DFT results

## Au3Cu5Sb8 [P-3m1]
SevenNet-0 (machine-learned potential) results
single-crystal elastic constant C44: 11.48 GPa
Poisson's ratio (Hill): 0.431
vL (polycrystal): 3.269 km s⁻¹
polycrystalline shear wave velocity: 1.138 km s⁻¹
θD from elastic constants: 139.0 K

## MnGeSeTe [R3m]
DFT-PBEsol results
remark: not the ground state
ρ: 6.261 g/cm3
average distance from each atom to its closest neighbor: 2.752 Å
unit-cell parameter a: 3.971 Å
length of lattice vector c: 19.47 Å
average distance from the Mn site to its 3 nearest neighbors: 2.658 Å

## ScSbSeTe2, 2D form
DFT-HSE06 results
remark: doubtful
electron affinity: 4.48 eV

## GaS, 2D form, +0.8% uniaxial strain along the shortest lattice vector
SCAN results
calculated direct band gap: 3.117 eV

## KH2PO3Te [Cm], +2.4% uniaxial strain along [010]
PET-MAD-S 1.6 (machine-learned potential) results
atomic volume: 16.8 Å^3/atom

## beta-Li3VO4, (001) plane strained biaxially by +0.75%
DFT-PBEsol results
remark: without LO-TO splitting
top zone-centre optical mode: 841 1/cm
experimental value: unstrained Li3VO4 (Pmn21): highest zone-centre phonon = 884 cm⁻¹ (powder, infrared absorption)

## orthorhombic Rb2SnBr3I3 [Fmm2]
DFT-PBE results
atomic volume: 42.1 Å^3/atom

## tetragonal ordered Sn0.5Ge0.25Si0.25 [P-4m2]
DFT-PBEsol results
single-crystal elastic constant C44: 42.62 GPa
Poisson's ratio (Hill): 0.248
empirically predicted hardness HV: 5.149 GPa
vL (polycrystal): 4.485 km s⁻¹
polycrystalline shear wave velocity: 2.595 km s⁻¹
θD from elastic constants: 283.4 K

## orthorhombic MgTiSc2 [Pmm2], P = 8 GPa
DFT-PBEsol results
unit-cell parameter a: 2.921 Å
unit-cell edge length b: 4.765 Å
length of lattice vector c: 5.464 Å
ρ: 3.539 g/cm3
average distance from each atom to its closest neighbor: 2.921 Å

## Lu4Y2O9 [R3]
DFT-PBEsol results
reciprocal of the direction-averaged inverse hole effective mass: 0.872 m_e

## MoSi2-type Au2Al, uniaxial [001] strain of -1%
EAM (force field) results
wavenumber of the lowest-lying optical phonon at the Brillouin zone centre (negative if imaginary): 95.06 1/cm

## ε-MoO3
rev-vdW-DF2 results
unit-cell parameter a: 3.902 Å
unit-cell edge length b: 3.703 Å
length of lattice vector c: 7.263 Å
ρ: 4.682 g/cm3
average distance from each atom to its closest neighbor: 1.770 Å
β (conventional cell): 103.4 deg
experimental value: a = 3.954, b = 3.687, c = 7.095 Å (on the paper's own axes); MoO3 (orthorhombic, Pnma): density = 4.69 g/cm³